Calculated properties

BaNi2P4 in Immm | r²SCAN | volume 17.6 Å³ per atom
BaSr3N2Br2 in R-3m | r²SCAN | volume 25.9 Å³ per atom
triclinic Al4Cd4LiNa3P8 in P1, #1 | r²SCAN | volume 20.9 Å³ per atom
trigonal Ta2HfC2 in P-3m1, #164 | r²SCAN | volume 13.4 Å³ per atom
Zr2CuSi2PSe in P4/nmm | r²SCAN | volume 16.8 Å³ per atom
monoclinic ReAgTe4 in P21/c, #14 | r2SCAN+rVV10 | volume 25.2 Å³ per atom
tetragonal LuOI (lutetium oxyiodide) in P4/nmm, #129 | r²SCAN | volume 23.6 Å³ per atom [lab value: volume 22.80 Å³/atom (293 K, diffraction)]
tetragonal Mo2NbCrO10 in P4/n, #85 | r2SCAN+U | volume 13.1 Å³ per atom